Computed values

KRbLaAsSe4 (space group P2/m)
functional: PBEsol
lowest optical phonon at the zone centre (negative if imaginary): -95.96 cm⁻¹
mean electronic relative permittivity: 7.961
long-wavelength refractive index (mean over directions): 2.821

N2H8AtCl (space group F-43m), at 6 GPa
functional: r2SCAN+D3(BJ)
lowest optical phonon at the zone centre (negative if imaginary): 121.0 cm⁻¹
mean electronic relative permittivity: 3.502
long-wavelength refractive index (mean over directions): 1.871
birefringence (extraordinary less ordinary index): 0.000

orthorhombic MoP (space group Pnma, #62)
functional: LDA
volume: 14.0 Å³/atom
experimental value: MoP (P-6m2): volume 14.35 Å³/atom (diffraction)

rhombohedral AlB3N3P (space group R3m, #160)
functional: GFN1-xTB (tight binding)
elastic constant C33: 532.0 GPa
elastic constant C44: 90.75 GPa
Poisson's ratio (Hill average): 0.258
longitudinal speed of sound in a polycrystal: 10.84 km/s
transverse speed of sound in a polycrystal: 6.193 km/s
elastic Debye temperature: 991.6 K

monoclinic Hf2SnPtSe8 (space group P2/m, #10), +2.4% uniaxial deformation along [100]
functional: rVV10
volume: 25.6 Å³/atom

trigonal In2Al2PAs3 (space group P3m1, #156), ε_biax = +1.2% in the (10-10) plane
functional: r2SCAN
calculated smallest direct gap: 1.054 eV

orthorhombic VRuO4 (space group Cmmm, #65), lattice parameters set to TaRuO4 values
functional: revTPSS
magnetic moment: 0.26 μB/atom

rhombohedral CuSc2O (space group R3m, #160), ε_biax = -3% in the (0001) plane
functional: LDA
density of states within about 0.2 eV of the Fermi level: 0.887 states/eV per atom
mean Fermi velocity: 2.286 10⁵ m/s
energy relative to the unstrained cell: 18.04 meV/atom
mean in-plane stress, positive in tension: -7.006 GPa